First-principles data

* In2SeS (R3m), sheet, 3 layers: PBE0@PBE theoretical band gap 2.14 eV
* SiGe (Pmm2): HSE06@PBE theoretical band gap 1.09 eV; vs experiment: Si0.5Ge0.5 (alloy, amorphous): optical gap 1.45 eV (film, hydrogenated a-Si,Ge:H, about 50 at.% Ge, glow discharge, Tauc plot)
* AlB<sub>2</sub>P<sub>3</sub>(110) surface (Cmc2<sub>1</sub>, orthorhombic), 10.3 Å film: PBE0@PBE theoretical band gap 2.39 eV
* α-tin monoselenide (Pnma, orthorhombic), free-standing 2D crystal, 1 layer: r2SCAN theoretical band gap 1.16 eV; vs experiment: SnSe (alpha phase, Pnma): band gap 1.4 eV (few layers, film, 6 layers, 4.2 K, scanning tunneling spectroscopy)
* WMoTe3S, sheet: PBE theoretical band gap 0.00 eV
* BiSbSTe<sub>2</sub> (R3m, rhombohedral), free-standing 2D crystal, 3 layers: HSE06@PBE theoretical band gap 0.59 eV
* palladium(111) surface (Fm-3m, cubic), 6.7 Å film: PW91 theoretical band gap 0.00 eV; vs experiment: bulk Pd (Fm-3m): band gap 0 eV (a metal, no gap)
* InScGa<sub>2</sub>O<sub>6</sub> (P1, triclinic): HSE06+D3(BJ)-ATM theoretical band gap 3.92 eV
* SnGeSiN<sub>4</sub> (P2<sub>1</sub>/m, monoclinic): PBEsol theoretical band gap 1.75 eV
* Ag<sub>2</sub>GeS<sub>3</sub>(100) surface (Cmc2<sub>1</sub>, orthorhombic), 17.5 Å film: PBEsol theoretical band gap 0.89 eV; vs experiment: bulk Ag2GeS3 (Cmc21): band gap 2.04 eV (powder, UV-vis diffuse reflectance)
* sulvanite-type copper niobium sulfide: HSE06 theoretical band gap 2.68 eV
* Hf3S5Se (R3), sheet, 3 layers: HSE06@PBE theoretical band gap 1.95 eV; vs experiment: bulk Hf3S5Se (alloy, P-3m1): band gap 1.73 eV (300 K, optical absorption edge)
* marcasite-type FeSe2 (Pnnm): PBE (remark: doubtful) theoretical band gap 0.33 eV; vs experiment: band gap 0.9 eV
* silver(I) chloride, (001) thin film, about 11 Å thick: PBE0@PBE theoretical band gap 3.33 eV
* Pb2SSe (P4/nmm), (100) surface, 8.6 Å film: GLLB-SC theoretical band gap 2.27 eV; vs experiment: bulk PbS0.5Se0.5 (alloy, Fm-3m): band gap 0.33 eV (300 K)
* gallium orthophosphate(100) surface (I-4, tetragonal), 4.9 Å film: WC theoretical band gap 3.07 eV; vs experiment: bulk GaPO4 (P3121): band gap 7.1 eV